[LDA] V5RhIn2 in No. 115, [100], [001] shear strain component = +4.5%: computed E_gap = 0.00 eV
[HSE06] W2FePt9 in No. 123: computed E_gap = 0.00 eV
[WC] CaInI3 in No. 160: computed E_gap = 3.25 eV
[HSE06] MgCd2HgSTe3 in No. 6, keeping the MgZn2HgSTe3 lattice: computed E_gap = 0.97 eV
[HSE06] MgTiRh4Zn2 in No. 123, ordered P4/mmm structure with 100% unlike-atom pairs: computed E_gap = 0.00 eV
[WC] LaClAt2 in No. 160: computed E_gap = 1.96 eV
[LDA] KRuBi2O6 in No. 146, biaxial ε_∥ = -3.6%, (0001) plane: computed E_gap = 0.00 eV
[mBJ] MgCu2SiSe4 in No. 31, +1% [010] uniaxial strain, lateral dimensions fixed: computed E_gap = 1.62 eV
[PBEsol+D3(BJ)] orthoenstatite MgSiO3: computed E_gap = 4.70 eV [experiment: band gap 8.8 eV (enstatite, 300 K, normal-incidence specular reflectance)]
[r²SCAN] Sc5As4Se in Immm: computed E_gap = 0.00 eV
[LC-ωPBE] rhombohedral Al4C3 in R-3m, +3.6% shear strain between [1-100] and [11-20]: computed E_gap = 6.97 eV [experiment: unstrained Al4C3 (R-3m): band gap 3.0 eV (approximate value)]
[mBEEF] CdSiO3 in No. 167, keeping the ZnSiO3 lattice: computed E_gap = 3.83 eV [experiment: unstrained CdSiO3 (P21/c): band gap 5.1 eV (powder, 10 K, synchrotron UV-VUV luminescence excitation edge)]